La5Pb3I (P63/mcm): theory against experiment

Volume. Experiment gives 31.68 Å³/atom (293 K, diffraction). Calculations give 33.76 Å³/atom with GGA-PBE, 33.11 Å³/atom with r2SCAN+rVV10 and 33.73 Å³/atom with r²SCAN.